PBEsol+D3(BJ) predicts that BaIn2O4 (space group #139) has an elastic Debye temperature of 357.1 K. DFT-PBEsol predicts that CuCoAl2 (space group P4/mmm) has an elastic Debye temperature of 500.8 K. DFT-PBEsol gives SbNO (space group I212121) an elastic Debye temperature of 188.6 K. DFT-r2SCAN gives Ga2Si2Se7 (space group #12) an elastic Debye temperature of 239.7 K. DFT-PBEsol predicts that HfTaNb (space group P3m1) has an elastic Debye temperature of 240.9 K. Experiment gives HfTaNb (alloy, Im-3m) a Debye temperature of 189 K (calorimetric, relaxation calorimetry). DFT-HSE06 predicts that Sr2CdZnO2Se2 (space group #156) (lattice parameters set to Sr2CdZnO2S2 values) has an elastic Debye temperature of 284.5 K. DFT-PBEsol gives Rb2CaBr4 (space group #139) an elastic Debye temperature of 146.9 K. DFT-r2SCAN gives NbIr2Co (space group #123) an elastic Debye temperature of 465.9 K.